## TaTiW2 (space group Fm-3m, no. 225)
PBEsol+DMFT results
largest lasting moment of a d shell in the paramagnet: 0.130 μB
largest instantaneous moment of a d shell: 1.585 μB
mass enhancement of the quasiparticles: 1.043

## CaNiPd (space group Imma, no. 74)
AM05 results
remark: doubtful: it includes the strain energy of another functional's geometry
formation energy: -0.40 eV/atom

## InNbO4 (space group P2/c, no. 13)
HISS results
volume: 11.8 Å³/atom
measured: volume 11.96 Å³/atom (diffraction)

## delafossite YCuO2 (space group R-3m, no. 166)
EV93 results
median energy of the optical transitions: 6.543 eV

## Ge (space group Cmcm)
PET-OMAD-S (machine-learned potential) results
bulk modulus: 54 GPa
measured: Ge (phase not stated): bulk modulus 77 GPa (powder, from equation-of-state fit, energy-dispersive X-ray diffraction)

## CaOBr (space group C2/m, no. 12)
r2SCAN+D3(BJ) results
computed band gap: 3.40 eV

## SrZrCu2 (space group P4/mmm, no. 123)
PET-OMat-S (machine-learned potential) results
formation energy: -0.01 eV/atom

## Ga2Te5 (space group I4/m, no. 87), shear strain of +3.6% between the [001] and [110] directions
r²SCAN results
lowest optical phonon at the zone centre (negative if imaginary): 65.82 cm⁻¹
mean electronic relative permittivity: 12.11
long-wavelength refractive index (mean over directions): 3.480

## CaNb2Ir2 (space group I4/mmm, no. 139)
optB88-vdW results
density of states within about 0.2 eV of the Fermi level: 0.557 states/eV per atom

## MgCd3SeTe3 (space group P3m1, no. 156), uniaxial strain ε = +0.75% along [11-20]
rMS-RPBEl results
computed band gap: 0.85 eV

## ScGa2 (space group P6/mmm, no. 191)
PBEsol results
lowest optical phonon at the zone centre (negative if imaginary): 52.74 cm⁻¹

## MgHg2Cd3S3Te3 (space group P31m, no. 157)
PBEsol results
formation energy: -0.44 eV/atom